crystal & symmetry & system & measured & method & remark & result \\
\hline
Bi$_2$Al$_2$Pb$_3$BaO$_{12}$ & I4mm & lattice parameters set to BaPb$_3$Al$_2$Nb$_2$O$_{12}$ values & - & r²SCAN & - & average nearest-neighbour interatomic distance 2.076 Å; mean bond length between the Bi site and its 6 nearest neighbours 2.018 Å \\
Si$_3$As$_4$ & P31c & -3.6% isotropic strain within the (0001) plane & - & PET-MAD-S 1.6+D3(BJ) (machine-learned potential) & without LO-TO splitting & top zone-centre optical mode 453 cm⁻¹ \\
Al$_3$PAsSb & Cm & +4.5% isotropic strain within the (001) plane & - & GGA-PBE & - & volume 26.0 A^3/atom \\
double perovskite TiLa$_2$MgO$_6$ & - & uniaxially strained by +1% along [100] & - & GGA-PBE & - & calculated min. direct gap 3.217 eV \\
Cu$_9$CoPt$_2$ & P4/mmm & - & - & LDA & - & net magnetic moment μ 0.12 Bohr magnetons per atom \\
rock-salt RbH & Fm$\bar{3}$m & - & - & GGA-PBEsol & without LO-TO splitting & top zone-centre optical mode 439 cm⁻¹ \\
MoW$_2$Nb$_2$ & I4/mmm & +4.5% isotropic strain within the (001) plane & - & LDA & - & average DOS within approximately ±0.2 eV of the Fermi level 0.595 states/eV per atom; E$_{strained}$ − E$_{unstrained}$ 92.13 meV/atom; average in-plane stress (tensile positive) 19.22 GPa \\
ordered In$_{0.875}$Al$_{0.125}$N & Cm & - & - & MACE-MPA-0+D3(BJ) (machine-learned potential) & - & Debye temperature from elastic constants 396.7 K \\
InCu$_2$Ag & F$\bar{4}$3m & - & - & PET-OMat-S (machine-learned potential) & - & formation enthalpy 0.08 eV per atom \\
kutnahorite (MnCaC$_2$O$_6$) & - & - & - & MACE-MPA-0 (machine-learned potential) & - & volume 11.8 A^3/atom \\
Sc3B5N8 & P3m1 & - & - & r2SCAN+D3(BJ) & - & D$_{calc}$ 3.113 g/cc; average nearest-neighbour interatomic distance 1.756 Å; cell length a 2.670 Å; c-axis length 26.01 Å; mean distance between the Sc site and its first-shell neighbors 2.097 Å \\
Cr$_2$CuS$_2$Te$_2$ & Cm & -0.75% isotropic strain within the (100) plane & - & GGA-PBEsol & - & volume 19.5 A^3/atom \\
ZnCa$_2$O$_3$ & Immm & +3.6% isotropic strain within the (001) plane & - & GGA-PBEsol & - & E$_{strained}$ − E$_{unstrained}$ 24.77 meV/atom; average in-plane stress (tensile positive) 8.532 GPa \\
AlYO$_3$ & R32 & uniaxially strained by -3% along [0001] & unstrained AlYO3 (Pnma): size of the birefringence = 0.017 (single crystal, at 589 nm); unstrained AlYO3 (orthorhombic distorted perovskite (Pbnm), Pnma): electronic permittivity = 3.7 (single crystal, along c, 300 K, spectroscopic ellipsometry); unstrained AlYO3 (perovskite): refractive index = 1.94 (emission peak 347 nm) & GGA-PBEsol & - & lowest optical-branch frequency at the BZ center (negative for an imaginary mode) 115.8 cm⁻¹; average ε$_∞$ 4.008; long-wavelength refractive index n$_∞$ averaged over polarisation directions 2.002; n$_e$ − n$_o$ -0.096 \\
MnS & Cmc2$_1$ & uniaxially strained by +0.75% along [100] & - & GGA-PBEsol & doubtful & electron effective mass 1.26 m_0 \\
AlCuCoTa & P4mm & - & - & r²SCAN & - & calculated band-gap energy 0.00 eV \\
CdCoO2 & P-4m2 & - & - & GGA-PBE & not the ground state & formation enthalpy -0.89 eV per atom \\
Cr6CdGe & Pm-3 & - & - & SCAN & doubtful: it includes the strain energy of another functional's geometry & formation enthalpy 0.22 eV per atom \\
ordered In$_{0.5}$Ga$_{0.5}$N & P3m1 & - & - & r²SCAN & - & electron effective mass 0.08 m_0 \\
ordered Cd$_{0.25}$Zn$_{0.75}$Te & Amm2 & uniaxially strained by +1.6% along [001] & - & bond-order (force field) & - & E$_{strained}$ − E$_{unstrained}$ 0.862 meV/atom; uniaxial stress (tension positive) 0.605 GPa \\
ZnCd$_2$MgO$_4$ & Pm & +0.8% isotropic strain within the (100) plane & - & GGA-PBEsol & - & m$_h$* (harmonic average over directions) 0.362 m_0; E$_{strained}$ − E$_{unstrained}$ 0.531 meV/atom; average in-plane stress (tensile positive) 0.706 GPa \\
TaTiC$_2$ & R3m & under biaxial strain of +2% in the (0001) plane, other dimensions fixed & - & GGA-PBE & - & average DOS within approximately ±0.2 eV of the Fermi level 0.370 states/eV per atom; average Fermi velocity 4.669 10⁵ m/s; E$_{strained}$ − E$_{unstrained}$ 13.98 meV/atom; average in-plane stress (tensile positive) 7.977 GPa \\
CoSnH3 & Cmcm & - & - & PBE+D3(BJ) & - & average DOS within approximately ±0.2 eV of the Fermi level 0.394 states/eV per atom \\
wurtzite InN & P6$_3$mc & -3% isotropic strain within the (10$\bar{1}$0) plane & unstrained InN (P63mc): volume = 15.39 Å³/atom (diffraction) & GFN1-xTB (tight binding) & - & volume 16.9 A^3/atom \\